Computed values

1. NbMoSe2Te2 in P3m1, No. 156: rVV10 (remark: doubtful: two programs disagree under rVV10) net magnetic moment 0.10 μB per atom
2. TaW2Mo in Immm, No. 71, under 16 GPa: HISS volume 15.3 Å³ per atom
3. Sc2Au3In2 in R-3m: LDA density of states within about 0.2 eV of the Fermi level 0.553 states/eV per atom
4. TiCu2Al in Fm-3m, -0.8% biaxial strain in the (001) plane: HISS volume 13.3 Å³ per atom [experimental value: unstrained TiCu2Al (Fm-3m): volume = 13.66 Å³/atom (diffraction)]
5. hexagonal ZrO in P-62m: LDA volume 12.4 Å³ per atom [experimental value: ZrO (Fm-3m): volume = 12.33 Å³/atom (diffraction)]
6. Pd2InAl in P4/mmm: TPSS volume 15.9 Å³ per atom
7. germanium(IV) oxide (GeO2) in Pna21, No. 33: HSE06+BSE binding energy of the lowest direct exciton 1.046 eV, energy of the lowest bright exciton 4.943 eV, refractive index at 589 nm with excitons 1.751 [experimental value: GeO2 (amorphous): refractive index = 1.607 (at 589 nm)]
8. RbAgAu2Se2 in C2/m, No. 12: r²SCAN mean electron effective mass 0.36 electron masses
9. YScCu2O2S2 in P4mm: r²SCAN volume 14.4 Å³ per atom
10. Zr3S4Te2 in P3m1, No. 156: r2SCAN+rVV10 calculated band gap 0.00 eV
11. LaRuSi3 in Fmm2, No. 42: PBEsol calculated band gap 0.00 eV [experimental value: LaRuSi3 (I4mm): band gap = 0 eV (a metal, no gap)]
12. Ba2MgIn3 in Cm, +1.5% biaxial strain in the (001) plane, other dimensions held: PBEsol density of states within about 0.2 eV of the Fermi level 0.579 states/eV per atom, energy relative to the unstrained cell 3.611 meV/atom, mean in-plane stress, positive in tension 1.145 GPa
13. ScGaAl2N4 in Cmmm, No. 65, under 4 GPa: LDA calculated smallest direct gap 2.145 eV
14. Sc3RuPt2 in P4/mmm, No. 123: r²SCAN lattice constant a 3.305 Å, lattice constant c 9.411 Å, density 10.12 g/cm³, mean distance to the nearest neighbour 2.795 Å, mean distance from Sc to its 8 nearest neighbours 2.815 Å
15. CsCuS in Cmcm, No. 63: PBEsol (remark: doubtful: two programs disagree under PBEsol) mean electron effective mass 0.53 electron masses
16. CsCl-type ZnMn, with the lattice vectors of TaMn: HSE06 (remark: without LO-TO splitting) highest zone-center phonon frequency 235 cm⁻¹
17. Ge2ZrTiO8 in Cmm2: PBEsol calculated smallest direct gap 1.759 eV
18. Ba4SbCl5 in Immm: PET-OMat-S (machine-learned potential) volume 39.3 Å³ per atom
19. anatase-type zirconium(IV) oxide, under 8 GPa: r²SCAN calculated band gap 4.54 eV [experimental value: ZrO2 (phase not stated) at ambient pressure: band gap = 5.8 eV (indirect)]
20. TiCuZnIn in Pmmm, No. 47: optB88-vdW volume 16.3 Å³ per atom
21. Cs2SrMnI4Br2 in I4/mmm, No. 139: PBEsol formation energy -1.51 eV per atom
22. ScSbSe in I4/mmm: SevenNet-0 (machine-learned potential) (remark: without LO-TO splitting) highest zone-center phonon frequency 175 cm⁻¹
23. Cu2CoIrS4 in Pm, No. 6: r2SCAN+rVV10 (remark: doubtful) hole mass (harmonic mean over directions) 1.305 m_e
24. V2SbS in R3m: r²SCAN formation energy -0.35 eV per atom
25. TlInS in Cmcm, No. 63, biaxially strained by -1.6% in the (001) plane: r²SCAN lattice constant a 3.899 Å, lattice constant b 13.69 Å, lattice constant c 6.212 Å, density 7.037 g/cm³, mean distance to the nearest neighbour 2.748 Å, shortest distance from S to its first shell of neighbours 2.584 Å
26. Ge2Sn5Si in Cmm2, +3% biaxial strain in the (001) plane, other dimensions held: GFN1-xTB (tight binding) (remark: doubtful: it relaxed to a cell whose proportions differ from the given one's by over 8%) energy relative to the unstrained cell 19.83 meV/atom, mean in-plane stress, positive in tension 3.226 GPa
27. MgZn3Ge4As8 in P1, No. 1: LDA (remark: doubtful: it includes the strain energy of another functional's geometry) formation energy -0.13 eV per atom
28. Al2Se5 in I4/m, No. 87: HISS calculated band gap 2.66 eV
29. Mg6NPSb2 in Fm-3m, No. 225: SevenNet-l3i5 (machine-learned potential) shear modulus (Hill average) 29.46 GPa, Young's modulus (Hill average) 74.64 GPa, elastic constant C11 111.2 GPa, elastic constant C12 24.40 GPa, elastic constant C44 22.63 GPa, Poisson's ratio (Hill average) 0.267
30. ordered In0.25Ga0.75P in P3m1, No. 156, biaxially strained by -3.6% in the (10-10) plane: r²SCAN lowest optical phonon at the zone centre (negative if imaginary) 47.15 cm⁻¹
31. CdHg3SSe2Te in Cm, No. 8: HSE06 hole mass (harmonic mean over directions) 0.085 m_e, energy of mixing from Cd4SSe2Te and Hg4SSe2Te in the I-42m structure 0.885 meV/atom
32. PbGa2S2Se2 in Cccm: HSE12 transverse speed of sound in a polycrystal 1.969 km/s, elastic Debye temperature 222.9 K